Simulation summary

GaInN₂ (I-42d) by GW (G0W0 from r2SCAN) => calculated band gap 1.3 eV [experiment: In0.5Ga0.5N (alloy, wurtzite, P63mc): band gap = 1.75 eV (film, 295 K, optical absorption)]
CuMo₄Nb₃ (I4/mmm) by r2SCAN meta-GGA => mean density of states in a window of roughly ±0.2 eV centred on EF 0.885 states/eV per atom
Ga₅As₃Sb₂ (I-4m2) by r2SCAN meta-GGA => E_f -0.3 eV per atom
TaBiSr₂O₆ (C2/m) by GGA-PBEsol => volume 15 A^3/atom
IrMo₂Ti (F-43m) by DFT-LDA => calculated band gap 0.0 eV
CuPd₃ (P4/mmm) by r2SCAN+SOC => volume 14 A^3/atom
CN2OS2 (P212121) by HSE06+D3(BJ) => B0 10 GPa
LiMgAs (F-43m) by PET-OMat-S (machine-learned potential) => lattice thermal conductivity (κxx + κyy + κzz)/3 at 300 K 8.687 W/mK, isotopically pure lattice thermal conductivity κ_pure at 300 K, averaged over x, y and z 8.850 W/mK
BiAuCaBa (F-43m) by r2SCAN meta-GGA => calculated band gap 0.6 eV
BaSi₂ (P6/mmm), ε_[11-20] = -0.5%, uniaxial by HSE06 hybrid DFT => volume 25 A^3/atom [experiment: unstrained BaSi2 (P6/mmm): volume = 26.87 Å³/atom (diffraction)]
ZnTaGe₂ (P4/mmm) by rev-vdW-DF2 => E_f 0.1 eV per atom
WVO₂ (R-3m) by AM05 => lowest q = 0 optical phonon frequency ν_opt (minus sign if imaginary) 135.8 cm^-1
MnIrCoGe (F-43m), at 12 GPa by SevenNet-0 (machine-learned potential) => volume 12 A^3/atom
SnZn₂SiAs₂P₂ (P1) by PBEsol+U (remark: doubtful: it includes the strain energy of another functional's geometry) => formation energy referenced to the I-4 phases of Zn₂SnSiAs₄ and Zn₂SnSiP₄ 2.782 meV atom⁻¹
Ca2Hg2SiGe (P-6m2) by GGA-PBEsol => B0 53 GPa
CuGeTe (Pmn2₁) by WC => mean density of states in a window of roughly ±0.2 eV centred on EF 0.474 states/eV per atom